Calculated properties

CuAl2PS2 [I-4m2] was studied in r2SCAN+rVV10, where its volume equals 18.9 Å³ per atom.

Within GGA-PBE, Pd7Ga [P-6m2] is found to have a volume of 15.2 Å³ per atom.

Within r2SCANh, cesium potassium cobalt oxide (CsKCoO3) [P21/m, no. 11] is found to have a volume of 19.9 Å³ per atom.

barium iron rhodium oxide (Ba2FeRhO6) [R-3m, no. 166] was studied in r²SCAN, where its volume equals 13.4 Å³ per atom.

the K-Mg-Sn compound KMgSn [P4/nmm, no. 129] was studied in GGA-PBE, where its volume equals 34.0 Å³ per atom.

Within r²SCAN, cesium iron copper hydride (Cs2FeCuH6) [P-3m1, no. 164] is found to have a volume of 15.8 Å³ per atom.

rubidium silver oxide (RbAgO2) [Pmmm, no. 47] was studied in r²SCAN, where its volume equals 17.3 Å³ per atom.

Within r²SCAN, the Gd-Sn compound Gd5Sn3 [P63/mcm, no. 193] is found to have a volume of 29.7 Å³ per atom.

Within r2SCAN+rVV10, cesium gold oxide (Cs4Au2O) [I4/mmm, no. 139] is found to have a volume of 41.0 Å³ per atom.

Within r2SCAN+D4, bismuth oxide (BiO2) [P2/c, no. 13] is found to have a volume of 14.4 Å³ per atom. When BiO2 (P21/m) is measured, the volume is 23.80 Å³/atom (298 K, diffraction).

Within r2SCAN+rVV10, lutetium bismuth selenide (LuBiSe3) [P21/m, no. 11] is found to have a volume of 28.8 Å³ per atom.

Within r2SCAN+D4, SbOF3 [P-1, no. 2] is found to have a volume of 13.9 Å³ per atom.